We ran HSE06 on Mg6GeO8 [Fm-3m] and found that its V/N is 10 A^3/atom.

When Ti2ErNaO6 [Pmn2_1] is calculated with r²SCAN+rVV10, the V/N is 11 A^3/atom.

When orthorhombic W3Y2O12 [Pbcn] is calculated with r2SCAN, the V/N is 21 A^3/atom.

We ran PBEsol on SnPtSc [P-62c] and found that its V/N is 19 A^3/atom. Experimentally, it has a volume of 19.13 Å³/atom (diffraction).

We ran r²SCAN+U on NbFeNiO4F2 [Pm] and found that its V/N is 11 A^3/atom.

We ran r²SCAN+rVV10 on Hg2CdTe2S [I-4m2] and found that its V/N is 31 A^3/atom.

We ran HSE06 on CoMgF6 [R-3] and found that its V/N is 13 A^3/atom.

When scheelite-type WBaO4 is calculated with HSE06, the V/N is 17 A^3/atom.

We ran r2SCAN on Ni5Co3 [Cmmm] and found that its V/N is 11 A^3/atom.

When SiAs2Te4 [R-3m] is calculated with HSE06+D3, the V/N is 25 A^3/atom.

When LaRh6SiAs3 [P-6m2] is calculated with r2SCAN, the V/N is 16 A^3/atom.

When CdZnTe2 [I-42d] is calculated with r2SCAN, the V/N is 32 A^3/atom.